First-principles data

compound  symmetry  system  theory  remark  result  expt.
KLa2TaO6  R3  Sr incorporated on the K sublattice, 1 in 4  SOGGA  doubtful: it includes the strain energy of another functional's geometry  ΔE_sub -1.27 eV  -
VPt3  Pm-3m  Sr incorporated on the vanadium sublattice, 1 in 8  DFT (r2SCAN)  -  unit cell dimension a 3.931 angstrom; mean dopant–neighbour distance over the 12 closest atoms 2.896 angstrom; lattice volume change on a per-atom basis 2.549 %  -
Hg2ZnSeTe2  P3m1  neutral antisite Se on the Hg sublattice (next to 4 Te), 24-atom cell  DFT-PBEsol  -  net magnetic moment of the simulation cell (spin only) 1.969 Bohr magnetons; maximum atom-resolved spin moment 0.520 Bohr magnetons  -
TiGa2F8  C2/m  Pb incorporated on the Ga sublattice, 1 in 6  PET-OMat-S (machine-learned potential)  -  ΔE_sub 0.95 eV  -
Ca2SnO4 (dicalcium stannate)  I4/mmm  -  rigid-ion Morse (force field)  -  mean atomic volume 13.7 Å³ per atom  Ca2SnO4 (Pbam): volume 13.02 Å³/atom (diffraction)
Zr5Ru  P4/mmm  neutral Zr vacancy (site 2 of 3), 24-atom cell, Zr-rich  DFT-PBEsol  -  E_form 3.23 eV  -
TiNbGaC  P-6m2  neutral Ga vacancy (next to 6 Ga and 6 Ti), 32-atom cell  DFT (r2SCAN)  -  electronic density of states near the Fermi level (within about 0.4 eV) 0.387 states/eV per atom  -
Ta3Ru4Al(11-20)  R-3m  8.7 Å film  r2SCAN+rVV10  -  electronic density of states near the Fermi level (within about 0.2 eV) 0.489 states/eV per atom  -